DFT results

1. monoclinic indium niobate: r²SCAN ε_elec from r2SCAN 4.83
2. VI2 in Pnnm: r²SCAN magnetization M 1.0 μB per atom
3. Cs2PdBi2 in Cmcm, temperature: 300, doping: 20: r²SCAN Fermi surface complexity factor at room temperature for an electron concentration of 10²⁰ cm⁻³ 5.1, thermoelectric power factor (PF) anisotropy ratio, best/worst axis, with electron doping optimized for the best axis (T = 300 K) 18.6, Nv*K* for holes (p = 10²⁰ cm⁻³, T = 300 K) 2.5, p-type power factor anisotropy at room temperature (best-axis peak over worst-axis value at the same doping) 5.1
4. Zn2FeCr3O8 in R-3m: r2SCAN+U formation energy -2.1 eV per atom
5. CrTiF6 in P4/mmm: r2SCAN+U (remark: the magnetic order is undecided) maximum local magnetic moment 2.54 μ_B, saturation magnetization 0.40 T, absolute value of the spin polarization at EF 100 %, energy of the lowest non-ferromagnetic order relative to the ferromagnetic state 1 meV per magnetic atom
6. tetragonal lead tungstate: r2SCAN, of the electrons alone, at long wavelengths refractive index n 2.137, birefringence 0.062 [experiment: refractive index = 2.2 (single crystal, at 510 nm), size of the birefringence = 0.08 (stolzite, at 589 nm)]
7. NaTi2VO6 in C2/m: r2SCAN+U average volume per atom 11 Å3/atom
8. LiBeVO4 in I212121: r²SCAN magnetization M 0.0 μB per atom
9. CsRbAgF6 in Cm: r²SCAN (remark: the magnetic order is undecided) magnetization M 0.0 μB per atom
10. K2SiP2 in Ibam: HSE computed Eg^dir 2.55 eV
11. Cu3SbSe3 in R-3: r²SCAN average volume per atom 22 Å3/atom [experiment: Cu3SbSe3 (Pnma): volume = 20.70 Å³/atom (diffraction)]
12. Mg3BePo4 in I-42m: HSEsol computed E_gap 1.8 eV
13. Cs2HgFeF6 in Fm-3m: r2SCAN+U magnetization M 0.4 μB per atom
14. CaHfO3 (calcium hafnate) in Pnma: HSE computed E_gap 5.5 eV
15. ScInO3 in R3c: r²SCAN density ρ 5.64 g/cm3, E_hull (compound itself excluded from the hull) 48 meV atom⁻¹, energy of cohesion 5.80 eV per atom
16. AlCrO3 in R-3: r²SCAN density ρ 4.64 g/cm3, E_hull (compound itself excluded from the hull) 16 meV atom⁻¹, energy of cohesion 5.98 eV per atom